CsCl-type TmIn: calculated and measured properties

Volume: calculated: PBE 25.77 Å³/atom; r2SCAN 25.19 Å³/atom | experiment: 26.14 Å³/atom (diffraction)